First-principles data

Crystal  Space group  System  Functional  Result  measured
TiAlLaBaO6  P4bm  -  GGA-PBEsol  G 111 GPa; Young modulus 278 GPa  -
AgLiKSbS4  I-4  -  an optimally tuned hybrid (PBE-based)  optimally tuned α_SR 29.8 %; spread Ω of the Wannier function used in the optimal tuning 1.98 Å²  -
LiPt3  Pm-3m  -  r²SCAN  magnetic moment 0.00 μB/atom  -
CuLaTe2  P21/c  -  DD-r²SCANH with spin-orbit coupling  calculated band gap E_g 1.04 eV  -
CdAg2Si2P4  I-4  -  r²SCAN+rVV10  magnetic moment 0.00 μB/atom  -
GaPt2Fe3  Immm  -  r²SCAN  G 52 GPa; Young modulus 142 GPa  -
AlZnPS  Pmc21  -  r²SCAN  magnetic moment 0.00 μB/atom  -
(100)-oriented Ru5FeMn2 surface  Amm2  slab: large  r²SCAN  r2SCAN-calculated hydrogen adsorption energy ΔE_H -0.77 eV; OH adsorption energy (r2SCAN) -0.84 eV; atomic hydrogen adsorption energy minus OH adsorption energy from the r²SCAN meta-GGA 0.07 eV  -
B2 AgY  -  -  r²SCAN  cell volume per atom 23.8 A^3/atom  volume = 23.52 Å³/atom (diffraction)
Be2HfMg3B26  P1  -  r²SCAN+rVV10  mass density 3.43 g cm⁻³; decomposition energy ΔE_d (compound minus competing phases) 94 meV/atom; cohesive energy (E_coh) 5.89 eV/atom  -
Pb4ZnAu3Y4  P-43m  -  r²SCAN  mass density 9.80 g cm⁻³; decomposition energy ΔE_d (compound minus competing phases) 55 meV/atom; cohesive energy (E_coh) 3.99 eV/atom; DOS at the Fermi level 0.30 per eV per atom  -
zinc chromate  I-4  P_Cr center  the study of a defect (r²SCAN+rVV10, along one configuration coordinate)  defect electron-phonon coupling strength (Huang-Rhys S) 12.5  -
Ba2GaNbO6  Fm-3m  -  r²SCAN  magnetic moment 0.00 μB/atom  -
RbDyS2  R-3m  (10-14) surface  r²SCAN+rVV10  surface energy 0.52 J/m²  -
MgSrB2O5  P21/c  -  r²SCAN  cell volume per atom 10.8 A^3/atom  -
AlOs4Nb2Sc  P4/mmm  -  r²SCAN  cell volume per atom 15.5 A^3/atom  -